With hybrid DFT (HSE06), we obtain for a defect pair of Al incorporated on the Ge sublattice and P incorporated on the Ge sublattice in α-quartz germanium oxide (space group P3₁21) (remark: the host may rearrange around Al_Ge–P_Ge(-2); Al_Ge–P_Ge(-2) may not be converged; at or just beyond a band edge in HSE06) a transition level above valence band (0/-2) of 5.79 eV and a transition level below conduction band (0/-2) of -0.24 eV.
Calculations on trigonal intermetallic CrRh₃Ga₂ (space group P3̄m1) with r2SCAN+SOC yield a magnetic anisotropy constant of 0.75 MJ/m³ and a magnetic anisotropy energy of 0.38 meV per magnetic atom.
Calculations on tetragonal Sr₃Cu₂Sc₂O₅S₂ (space group I4/mmm) (structure from r2SCAN relaxation) with G0W0 from r2SCAN, plus r2SCAN's shift by spin-orbit coupling yield a theoretical least direct gap of 3.31 eV. In experiments on Sr3Cu2Sc2O5S2 (I4/mmm), the optical gap is 3.1 eV (at an unstated temperature).
Calculations on O incorporated on the Sb sublattice in tetragonal Al₂BiSb (aluminum bismuth antimonide) (space group I4̄2d) with DD-RSH-CAM yield a transition level above valence band (+1/-1) of 0.48 eV and a transition level below conduction band (+1/-1) of 0.86 eV.
With r2SCAN with hybrid band edges, we obtain for a-Al₀.₆Nb₀.₄O₁.₉/GaN (remark: a learned potential made the glass; this method missed its lab check) a hole barrier of 1.311 eV.
With r2SCAN+SOC, we obtain for Fe5Co2 (space group C2/m) an orbital moments (spins along [0.80 0 1], Co) of 0.072 μB.
Calculations on orthorhombic intermetallic Cr₃Mn (space group Immm) with DFT (r2SCAN) (remark: elastically unstable) yield an elastic constant (C23) of 10.2 GPa.
Calculations on Li2FeCl4 (space group Cmmm) with r2SCAN+U shifted to the HSE06 gap yield a refractive index at long wavelengths of 1.77, an electronic permittivity of 3.15, a refractive index at 589 nm of 1.80, a birefringence at long wavelengths of 0.026, a birefringence at 589 nm of 0.030 and a Abbe number of 39.
With DFT (r2SCAN), we obtain for AuIn8Sn2 (space group C2/m) a field gradient Vzz (Au) of -7.34 ×10²¹ V/m², a field gradient's asymmetry (Au) of 0.08, a quadrupole coupling size (Au) of 97.1 MHz and a highest NQR line (Au) of 48.6 MHz.
With r2SCAN+rVV10 with HSE06 band edges, we obtain for Mo on V's site in V2O5 (space group Pnma) (site 4c at 0.37 0.25 0.02, in equilibrium with the phases into which the crystal would decompose) a formation energy with Fermi level in mid gap of -0.43 eV.
With r2SCAN+rVV10 with HSE06 band edges, we obtain for the IrO₂(110)/1L BiOCl junction (remark: the sheet didn't stay whole; this method failed a lab check: a barrier's change between two contacts, against spectra) an electron barrier of 0.189 eV.
Calculations on YbRuIrSi2 (space group I-4m2) with DFT (r2SCAN) yield a field gradient Vzz (Ru) of 2.78 ×10²¹ V/m², a quadrupole coupling size (Ru) of 30.9 MHz, a highest NQR line (Ru) of 9.28 MHz, a field gradient Vzz (Ir) of 14.2 ×10²¹ V/m² and a field gradient's asymmetry (Ir) of 0.00.